Compound	Space group	System	measured	Theory	Remark	V/N [Å³/atom]
WPd2	Immm	-	-	optB88-vdW	-	15
tetragonal Ba1 Cu2 Mg2	I4/mmm, No. 139	-	-	BEEF-vdW	-	25
orthorhombic Ga2 In1 P3	Cmc2_1, No. 36	-2.4% isotropic strain within the (100) plane	-	PET-MAD-S 1.6 (machine-learned potential)	-	21
tetragonal Cd1 Hg1 S2	I-42d, No. 122	+0.5% isotropic strain within the (100) plane	-	HSE06	-	26
orthorhombic Ag1 Cs4 I3	Cmmm, No. 65	at a pressure of 4 GPa	-	AM05	-	43
ZrTi2TaGe2	P4mm	-	-	AM05	-	17
rhombohedral Al6 As1 B1 P6	R3m, No. 160	-	-	PET-MAD-S 1.6 (machine-learned potential)	-	20
cubic tetranickel nitride	Pm-3m, No. 221	+1.2% isotropic strain within the (001) plane	-	r2SCAN	-	10
triclinic Al1 As1 Ga1 In2 Sb3	P1, No. 1	+2% isotropic strain within the (001) plane	-	HSE06	-	31
tetragonal Ag5 Sc1 Si1	P4/mmm, No. 123	-	-	LDA	-	17
CsCl-type MnRh	-	-	volume = 14.10 Å³/atom (diffraction)	SevenNet-l3i5 (machine-learned potential)	not the ground state	14
zinc-blende silicon carbide	-	+1% isotropic strain within the (110) plane	unstrained SiC (F-43m): volume = 10.35 Å³/atom (diffraction)	r2SCAN	-	11
cubic Al2 La6 O1	Fm-3m, No. 225	-	-	HSE06	-	29
rhombohedral In2 Lu1 N4 Sc1	R-3m, No. 166	-	-	r2SCAN	-	13
tetragonal Ni2 Sc3 Zn1	P4/mmm, No. 123	-	-	r2SCAN	-	17
monoclinic Al2 Cu3 Ga1 S6	C2/m, No. 12	-	-	PBEsol	-	18
hexagonal Ca1 In2 Ni3	P6/mmm, No. 191	-	-	PBEsol	-	17
rhombohedral As1 In4 P1 Sb2	R3m, No. 160	-	-	HSE06	-	31
orthorhombic H1 K1 Sn1	Ama2, No. 40	-1% isotropic strain within the (001) plane	-	r2SCAN	-	27
tetragonal Be1 C1 N2	I-4m2, No. 119	at a pressure of 2.5 GPa	-	TPSS	-	9
tetragonal Bi1 Ge1 V1	I4mm, No. 107	-	-	HSEsol	-	18
rhombohedral Ba1 Ge1 Rh1 Sr1	R3m, No. 160	-	-	optB88-vdW	-	34
rhombohedral Cu1 Sr2 Zn1	R3m, No. 160	-	-	HSE06	-	34
cesium titanium iodide double perovskite	-	-	-	HSE06	-	45
WRu2Ga	Fm-3m	-	-	r2SCAN-L	-	14
monoclinic Al2 As1 In2 N3	Pm, No. 6	-2% isotropic strain within the (001) plane	-	PBEsol	-	15
cubic Ba2 O6 Rh1 Ta1	Fm-3m, No. 225	-	-	PET-OMAD-S (machine-learned potential)	-	13
tetragonal Ba2 Mn1 O2 P2 Zn2	I4/mmm, No. 139	-	-	PET-OMat-S (machine-learned potential)	-	19
tetragonal cadmium aluminate	P-42m, No. 111	-	-	PET-OMAD-S (machine-learned potential)	-	13
rhombohedral Cd3 Rh1 Sc1 Zn1	R3m, No. 160	-	-	PET-OMAD-S (machine-learned potential)	-	18
monoclinic Au4 Bi4 Si1 Sn1	Pm, No. 6	-	-	r2SCAN	-	26
monoclinic Cd2 Se2 Sn1 Te2	P2, No. 3	at a pressure of 6 GPa	-	PBEsol	-	27